{"compound": "MnCo2Si", "space_group": "No. 123", "experimental value": "MnCo2Si (L21, Fm-3m): ordered moment 3.6 μB (for Mn)", "method": "GGA-PBEsol", "mean density of states in a window of roughly ±0.4 eV centred on EF [states/eV per atom]": 0.427, "max. atomic spin moment ms [μ_B]": 2.910}
{"compound": "AlB2-type BaGa2", "space_group": "P6/mmm", "system": "neutral H interstitial, 24-atom cell, Ba-rich", "method": "r²SCAN", "energy of formation [eV]": -0.3}
{"compound": "FeCoPt", "space_group": "I4mm", "system": "(100) surface, 4.0 Å film", "method": "HSE", "remark": "doubtful: it includes the strain energy of another functional's geometry", "surface energy [J m⁻²]": 1.9}
{"compound": "ScPb2BiO6(010) surface", "space_group": "No. 14", "system": "5.8 Å thick film", "method": "N12", "electron affinity (EA) [eV]": 3.2}
{"compound": "monoclinic Sc2O3", "system": "platinum replacing scandium (Pt_Sc) (site 3 of 3), 1 out of 12", "method": "r²SCAN", "net spin magnetization integrated over the cell [μ_B]": 1, "max. atomic spin moment ms [μ_B]": 0.519}
{"compound": "Sc2Pd3Al", "space_group": "P-3m1", "system": "(10-10) surface, 11.7 Å film", "method": "HSEsol", "remark": "doubtful: it includes the strain energy of another functional's geometry", "surface energy [J m⁻²]": 1.6}
{"compound": "FeCuSb2O6", "space_group": "R3", "method": "r²SCAN", "remark": "doubtful: a reported test of magnetic order or of stability may not show what is said of it", "max. atomic spin moment ms [μ_B]": 4.008}
{"compound": "LaLu2TaO7", "space_group": "No. 63", "system": "tungsten replacing tantalum (W_Ta), 1 out of 4", "method": "r²SCAN", "theoretical maximum bandgap in the neighbourhood of the Fermi energy [eV]": 2.393, "theoretical highest occupied to lowest unoccupied eigenvalue gap [eV]": 0.739}
{"compound": "YTaN2O(010) surface", "space_group": "No. 26", "system": "18.4 Å thick film", "method": "HSE", "electron affinity (EA) [eV]": 2.4}
{"compound": "MgCr3VS8", "space_group": "R3m", "system": "Sn substituting for Cr, 1 in 6", "method": "r²SCAN", "substitution energy [eV]": 1.1}
{"compound": "Cu3NbSeTe3", "space_group": "No. 160", "system": "chlorine replacing selenium (Cl_Se), 1 out of 4", "method": "r2SCAN+D3(BJ)", "substitution energy [eV]": 1.0}
{"compound": "Hg3Zn3SeTe5", "space_group": "Pm", "system": "Li substituting for Hg (site 2 of 3), 1 in 6", "method": "SevenNet-l3i5 (machine-learned potential)", "substitution energy [eV]": -1.2}
{"compound": "MgVO3", "space_group": "Cmcm", "system": "(110) surface, 4.7 Å film", "method": "N12-SX", "theoretical energy gap [eV]": 3.4}
{"compound": "Sc4RhZnGa2", "space_group": "R-3m", "system": "neutral Ga-on-Zn antisite, 32-atom cell, from the pure elements", "method": "HSE", "remark": "doubtful: it includes the strain energy of another functional's geometry", "energy of formation [eV]": -0.3}
{"compound": "GaAl2PSb2", "space_group": "P3m1", "system": "In substituting for Al (next to 4 Sb), 1 in 18", "method": "GGA-PBEsol", "substitution energy [eV]": 0.3}
{"compound": "CoRhNi4Si6", "space_group": "No. 139", "method": "HSE", "mean density of states in a window of roughly ±0.4 eV centred on EF [states/eV per atom]": 0.313}
{"compound": "Fe5GaP", "space_group": "No. 123", "system": "neutral gallium on the phosphorus site (Ga_P), supercell size: 28 atoms, reference: pure elements", "method": "OFR2", "remark": "doubtful: it includes the strain energy of another functional's geometry", "energy of formation [eV]": 1.8}
{"compound": "luzonite Cu3AsS4", "system": "oxygen replacing sulfur (O_S), 1 out of 16", "method": "GGA-PBEsol", "substitution energy [eV]": -0.5}
{"compound": "MgNiO2", "space_group": "No. 47", "system": "fluorine replacing oxygen (F_O) (next to 4 Mg and 2 Ni), 1 out of 24", "method": "r²SCAN", "remark": "doubtful", "net spin magnetization integrated over the cell [μ_B]": 0.001, "max. atomic spin moment ms [μ_B]": 1.558}
{"compound": "AlNbO4(001) surface", "space_group": "No. 13", "system": "4.9 Å thick film", "method": "DFT-LDA", "theoretical energy gap [eV]": 2.5}
{"compound": "ordered Ba0.5Sr0.5SnZnSb2", "space_group": "No. 8", "method": "TM", "theoretical energy gap [eV]": 0.0}
{"compound": "NbAu8", "space_group": "No. 139", "method": "PBEsol+DMFT", "maximum dynamically screened moment of a d shell in the paramagnetic state [μ_B]": 0.478, "max. instantaneous d moment [μ_B]": 1.870, "quasiparticle mass enhancement 1/Z": 1.182}
{"compound": "Mn15FeAl16", "space_group": "Fm-3m", "method": "r²SCAN", "mean density of states in a window of roughly ±0.4 eV centred on EF [states/eV per atom]": 0.547, "near-EF spin polarization [%]": -39.55, "max. atomic spin moment ms [μ_B]": 3.399}
{"compound": "1T-TaS2", "space_group": "P-3m1", "system": "Ge substituting for Ta, 1 in 9", "method": "rVV10", "substitution energy [eV]": 2.2}
{"compound": "NbVB(001) surface", "space_group": "No. 139", "system": "19.5 Å thick film", "method": "MGGAC", "mean density of states in a window of roughly ±0.2 eV centred on EF [states/eV per atom]": 0.615}
{"compound": "fluorite-type PtAl2", "experimental value": "formation enthalpy -252 kJ/mol (quoted from the de Boer and Pretorius compilations)", "method": "r2SCAN+SOC", "remark": "doubtful: it includes the strain energy of another functional's geometry", "formation energy per atom [eV per atom]": -1.0}
{"compound": "Ba3SrNb2O9", "space_group": "No. 164", "system": "platinum replacing niobium (Pt_Nb), 1 out of 4", "method": "PBE0", "theoretical maximum bandgap in the neighbourhood of the Fermi energy [eV]": 3.349, "theoretical highest occupied to lowest unoccupied eigenvalue gap [eV]": 0.000, "net spin magnetization integrated over the cell [μ_B]": 1, "max. atomic spin moment ms [μ_B]": 0.414}
{"compound": "ordered Mg0.5Zn0.25Cd0.25S0.25Se0.75", "space_group": "No. 8", "method": "r²SCAN", "a-axis lattice constant [angstrom]": 15.26, "lattice parameter b [angstrom]": 4.134, "unit-cell parameter c [angstrom]": 14.38, "D_calc [g cm⁻³]": 4.108, "avg. NN distance rNN [angstrom]": 2.478, "angle between the a and c axes of the conventional cell [deg]": 118.0}
{"compound": "MgCu5", "space_group": "P6/mmm", "system": "neutral Cu vacancy (12-fold site), 36-atom cell", "method": "DFT-LDA", "mean density of states in a window of roughly ±0.4 eV centred on EF [states/eV per atom]": 0.324}
{"compound": "Pt2Pd3Zn2(100) surface", "space_group": "No. 12", "system": "4.4 Å thick film", "method": "mBEEF", "remark": "doubtful: it includes the strain energy of another functional's geometry", "surface energy [J m⁻²]": 1.6}
{"compound": "ordered LiAl0.75Ga0.25Se2", "space_group": "No. 119", "method": "GGA-PBEsol", "electron effective mass m* [m₀]": 0.21}
{"compound": "MgCd4S5", "space_group": "I-4m2", "system": "(100) surface, 4.1 Å film", "method": "GGA-PBEsol", "surface energy [J m⁻²]": 0.4}